compound & space group & theory & remark & ΔE_f [eV per atom] & measured \\
\hline
Pt2Cu3 & P-3m1 & WC & - & 0.15 & - \\
ScAuGe & No. 186 & DFT (PBEsol) & - & -0.80 & - \\
Hf2VB6 & No. 166 & DFT (PBEsol) & - & -0.93 & - \\
tetragonal zirconium(II) hydride & - & PET-OMat-S (machine-learned potential) & - & -0.60 & formation enthalpy -169 kJ/mol, or -0.5839 eV/atom (single crystal, 298 K) \\
SnSiO4 & Cmmm & DFT (PBE) & - & -1.85 & - \\
WSiN2 & No. 156 & DFT (PBE) & doubtful: it includes the strain energy of another functional's geometry & -0.69 & - \\
LiIrIn2 & Fm-3m & PET-OMAD-S (machine-learned potential) & - & -0.32 & - \\
In4P3Sb & P-43m & DFT-LDA & - & -0.14 & - \\
LaRhSi3 & No. 107 & MACE-MPA-0 (machine-learned potential) & - & -0.85 & - \\
Nb2AsP & P-6m2 & r2SCAN meta-GGA & - & -0.95 & - \\
YCdGe & No. 194 & r2SCAN+D3(BJ)-ATM+SOC & - & -0.54 & - \\
rock-salt indium monoantimonide & - & r2SCAN+rVV10 & - & -0.05 & InSb (cubic, F-43m): formation enthalpy -30.5 kJ/mol (298 K) \\
KScO2 & No. 166 & WC & - & -2.99 & - \\
gamma-TiAl & P4/mmm & MACE-MPA-0 (machine-learned potential) & - & -0.42 & formation enthalpy -72.7 kJ/mol \\
Cd2ZnSeTe2 & I-4m2 & PET-OMat-S (machine-learned potential) & - & -0.51 & - \\
half-Heusler LuPdSb & No. 216 & LAK & - & -1.05 & - \\